Computed values

According to HSE06, the (001) surface of rock-salt RbBr in Fm-3m (17.0 Å film) has a valence band maximum below the vacuum level of 6.61 eV.

According to MACE-MPA-0 (machine-learned potential), RuNiSi₂ in P2₁ has a bulk modulus K of 199 GPa.

According to LAK, Sn₃Ge₄C₃ in Cm (remark: doubtful: it includes the strain energy of another functional's geometry) has a formation energy of 0.66 eV/atom.

According to PBE, the lithium carbodiimide (100) surface in I4/mmm (7.4 Å thick film) has a valence band maximum below the vacuum level of 4.95 eV.

At the LDA level, the (10-10) surface of 4H-ZnSe in P63mc (10.3 Å film) shows a conduction band minimum below the vacuum level of 4.50 eV. As measured, ZnSe (F-43m) has an electron affinity of 4.09 eV (300 K).

According to HSE06@PBE, As substituting for Sb in PbSb2O6-type CaSb2O6 in P-31m (1 in 16) has a calculated largest spacing between adjacent energy levels near the Fermi level of 4.803 eV and a calculated electronic gap between occupied and empty levels of 4.803 eV. Experimentally, undoped CaSb2O6 (P-31m) has a band gap of 5.0 eV (powder, optical).

At the r²SCAN+D3(BJ)-ATM level, Sb_Si (site 1 of 2) in 4H-carborundum in P6₃mc (1 in every 16 substituted) shows a substitution energy of 5.18 eV.

At the WC level, Cs₂BrI in P4/mmm shows an electron effective mass of 0.29 m₀.

According to PBEsol, the (11-20) surface of Ga5As2Sb3 in R3m (8.5 Å film) has a valence band maximum below the vacuum level of 4.66 eV.

At the PBE level, Ag_Au in Zr₂Au in I4/mmm (1 in every 9 substituted) shows a substitution energy of 0.91 eV.

At the LDA level, an atomically thin sheet of rhombohedral chromium(III) bromide (2 monolayers) shows a cleaving energy of 0.24 J/m^2.

At the PBE level, the PdSeS (100) surface in Pca2₁ (5.8 Å thick film) shows a valence band maximum below the vacuum level of 5.39 eV.

According to HSE06@PBE, the (110) surface of HfMoN2O2 in C2/m (7.5 Å film) has a valence band maximum below the vacuum level of 7.41 eV.

At the r2SCAN level, Zr_Ti (site 3 of 3) in Ti₃Ta₃Al₂C₄ in P3m1 (1 in every 12 substituted) shows a density of states within about 0.4 eV of the Fermi energy of 0.328 states/eV per atom.

According to LDA, the CaMgH₄ (100) surface in P2₁/m (17.3 Å thick film) has a calculated energy gap of 2.16 eV.

According to PBE, the orthorhombic dinickel silicide (100) surface (4.9 Å thick film) has a density of states within about 0.2 eV of the Fermi energy of 0.747 states/eV per atom.